compound  space group  case  measured  theory  remark  result
Hg2SeTe  R3m, No. 160  -  -  SCAN  doubtful: it includes the strain energy of another functional's geometry  energy of formation -0.16 eV/atom
Cu2BaGeS4  P3_121, No. 152  neutral sulfur monovacancy (site 2 of 2), 24-atom simulation cell  undoped Cu2BaGeS4 (P3121): band gap = 2.49 eV (UV-vis diffuse reflectance)  HSE06 hybrid DFT  -  computed widest gap near the Fermi level 2.418 eV; computed gap between filled and empty levels 2.418 eV
MoNbO4  I-4m2, No. 119  (100) surface, 6.0 Å slab  -  HSE06 hybrid DFT  -  density of states within about 0.2 eV of the Fermi level 0.216 states/eV per atom
AlPt5Mg4  P4/mmm, No. 123  (101) surface, 8.6 Å slab  -  DFT-LDA  -  work function 4.06 eV
monoclinic TaBiBa2O6  -  chromium substituting for bismuth, 1-in-4 replacement  -  HSE06 hybrid DFT  -  substitution energy -2.66 eV
MoHfO4  I4_1/amd, No. 141  -  -  HSE06 hybrid DFT  -  computed widest gap near the Fermi level 3.108 eV; computed gap between filled and empty levels 3.108 eV; largest spin moment on one atom 1.468 μB
InRh2La2  P4/mbm, No. 127  (100) surface, 7.6 Å slab  -  DFT (PBEsol)  doubtful  work function 2.39 eV
Sn4Mg2Sr  P-1, No. 2  -  -  DFT (PBEsol)  -  density of states within about 0.4 eV of the Fermi level 0.423 states/eV per atom
Ag3FeC6N6  P-31m, No. 162  -  -  r2SCAN meta-GGA  -  density of states within about 0.4 eV of the Fermi level 0.309 states/eV per atom; spin polarisation near the Fermi level -67.14 %; largest spin moment on one atom 0.840 μB
wurtzite CdSe  P6_3mc, No. 186  (10-10) surface, 3.7 Å slab  CdSe (P63mc): electron affinity = 4.95 eV (approximate value)  r2SCAN+D4  -  electron affinity 3.71 eV
Sr2La4Sn3O2  I4/mmm  (101) surface, 4.8 Å film  -  HSE06 hybrid DFT  -  ionization energy 2.27 eV
In2NiTe4  I-4, No. 82  copper substituting for nickel, 1-in-5 replacement  -  r2SCAN+rVV10  doubtful: it includes the strain energy of another functional's geometry  substitution energy -0.39 eV
FeCr4Nb5  P4/mmm, No. 123  (110) surface, 6.5 Å slab  -  r2SCAN meta-GGA  -  density of states within about 0.2 eV of the Fermi level 0.834 states/eV per atom; spin polarisation near the Fermi level -28.52 %; largest spin moment on one atom 2.783 μB
Ta2Mo2CN  P-3m1  (11-20) surface, 9.3 Å film  -  r2SCAN meta-GGA  -  density of states within about 0.2 eV of the Fermi level 0.558 states/eV per atom
MnPt4Ni4  I4/mmm  -  -  HSE06 hybrid DFT  -  net moment 0.96 μB/atom
La7Ni16  Fmm2  Co substituting for Ni (6-fold site), 1 in 32  -  r2SCAN+rVV10  -  density of states within about 0.4 eV of the Fermi level 0.647 states/eV per atom
Pd8NbTi2  C2/m, No. 12  (001) surface, 18.0 Å slab  -  HSE06 hybrid DFT  -  density of states within about 0.2 eV of the Fermi level 0.426 states/eV per atom
Ta8Ti  I4/mmm, No. 139  -  -  r2SCAN-L  -  density of states within about 0.2 eV of the Fermi level 1.546 states/eV per atom
Sb2S2Se  C2/m, No. 12  neutral antimony monovacancy (3-fold site), 30-atom cell, chemical potentials of the pure elements  -  rVV10  -  defect formation energy 2.47 eV
NiAs-type CoSb  -  (11-20) surface, 3.8 Å slab  -  HISS  -  computed band gap 0.00 eV
Pb4SSe3  C2/m, No. 12  (010) surface, 10.7 Å slab  -  r2SCAN meta-GGA  -  ionization energy 4.62 eV
Sn2HfBa3O9  P-3m1, No. 164  -  -  HSE06 hybrid DFT  -  energy of formation -2.67 eV/atom
BeZnSe2  Pmc21  neutral Zn-on-Be antisite, 32-atom cell  -  rVV10  -  computed widest gap near the Fermi level 2.147 eV; computed gap between filled and empty levels 2.147 eV
Ti4Co7Ge6  Im-3m  Re substituting for Ti, 1 in 8  -  PET-OMat-S (machine-learned potential)  -  substitution energy 2.76 eV
GaAlCu2Br8  C2, No. 5  -  -  DFT-LDA  -  energy of formation -1.02 eV/atom
Pt4Ni3Sn  I4/mmm  -  -  DFT (PBEsol)  -  elastic constant C13 200.7 GPa; elastic constant C33 288.1 GPa; elastic constant C44 96.10 GPa; largest spin moment on one atom 0.613 μB; Poisson's ratio (Hill average) 0.351; longitudinal speed of sound in a polycrystal 4.577 km/s
LaRhCuZn  R3m  -  -  HSE06 hybrid DFT  doubtful: it includes the strain energy of another functional's geometry  energy of formation -0.53 eV/atom
HfV2O7  Pa-3  In substituting for V, 1 in 8  -  DFT (PBEsol)  -  computed widest gap near the Fermi level 2.187 eV; computed gap between filled and empty levels 0.000 eV
SnPdPtRh  Pmmm, No. 47  neutral platinum-on-rhodium antisite, 32-atom simulation cell  -  DFT (PBEsol)  -  density of states within about 0.4 eV of the Fermi level 0.728 states/eV per atom
PtCoW2  I4/mmm, No. 139  (100) surface, 9.4 Å slab  -  HSE03+SOC  -  computed band gap 0.00 eV
Nb2PdSe5S  Cm, No. 8  -  -  r2SCAN+D3(BJ)  -  density of states within about 0.4 eV of the Fermi level 0.172 states/eV per atom; energy of mixing from PdNb2S6 and PdNb2Se6 in the C2/m structure -0.455 meV/atom
GaInSTe  P-6m2, No. 187  iodine substituting for tellurium, 1-in-8 replacement  -  r2SCAN+D3(BJ)-ATM  doubtful  substitution energy 0.30 eV